According to PET-OMAD-S+D3(BJ) (machine-learned potential), TiZrHf2O8 (C2/m) ((001) biaxial strain, ε = -2.25%) has a volume per atom of 11.5 A^3/atom.
At the LDA level, clausthalite (PbSe) shows a volume per atom of 27.4 A^3/atom. Experimentally, it has a volume of 28.67 Å³/atom (298 K, diffraction).
At the PBE level, NiPtCo6Fe6 (P4mm) shows a volume per atom of 11.8 A^3/atom.
At the PET-OMat-S+D3(BJ) (machine-learned potential) level, CaSrAsI (Pmm2) ((001) biaxial strain, ε = -0.5%) shows a volume per atom of 43.4 A^3/atom.
At the PET-OMAD-S (machine-learned potential) level, Ti5C3Si2 (C2/m) (at 3 GPa) shows a volume per atom of 11.9 A^3/atom.
At the PBE level, AlInGaN3 (P3m1) shows a volume per atom of 10.4 A^3/atom.
At the PBEsol level, ThNa2F6 (P-62m) shows a volume per atom of 13.1 A^3/atom.
At the PBE+D3(BJ) level, ZrBr3 (P6_3/mcm) shows a volume per atom of 30.2 A^3/atom.
At the PBE level, Ge2Sn (P3m1) ((0001) biaxial strain, ε = -0.75%) shows a volume per atom of 27.6 A^3/atom.
According to r²SCAN, CrMo3N4 (P-3m1) has a volume per atom of 9.5 A^3/atom.
According to PET-OMat-S (machine-learned potential), Zr2HfGeO8 (P-4m2) has a volume per atom of 11.3 A^3/atom.
According to MACE-MPA-0 (machine-learned potential), NiCoLa2Se6 (R-3) has a volume per atom of 21.6 A^3/atom.
At the r²SCAN level, TaAuN2 (R-3m) shows a volume per atom of 13.4 A^3/atom.
According to r²SCAN, FeCu (P-6m2) ((10-10) biaxial strain, ε = -2%) has a volume per atom of 11.5 A^3/atom.
According to GFN1-xTB (tight binding), WS2 (P6_3/mmc) ((0001) biaxial strain, ε = +1%) has a volume per atom of 17.4 A^3/atom. As measured, unstrained WS2 (P63/mmc) has a volume of 17.68 Å³/atom (diffraction).
According to PBEsol, Li2O (Fm-3m) ((111) biaxial strain, ε = -0.8%) has a volume per atom of 7.9 A^3/atom. Experimentally, unstrained Li2O (Fm-3m) has a volume of 8.22 Å³/atom (diffraction).
At the PBE+U level, IrEuGe (Pnma) shows a volume per atom of 20.5 A^3/atom.
At the PBEsol level, Li2IrMoO6 (R3) shows a volume per atom of 9.9 A^3/atom.
At the PBEsol level, AlIn6PAs6 (Cm) shows a volume per atom of 27.0 A^3/atom.
At the PBEsol level, ZrCu (Cm) ((010) biaxial strain, ε = +1%) shows a volume per atom of 17.1 A^3/atom.
According to PBEsol, CoCdSb2S2 (Pm) has a volume per atom of 20.6 A^3/atom.
According to PET-MAD-S 1.6 (machine-learned potential), SbGa3N4 (Pm) has a volume per atom of 12.9 A^3/atom.
At the PBE level, Ti2HfN3 (C2/c) shows a volume per atom of 10.4 A^3/atom.
According to PBE, Ti3SiO8 (C2/m) has a volume per atom of 10.0 A^3/atom.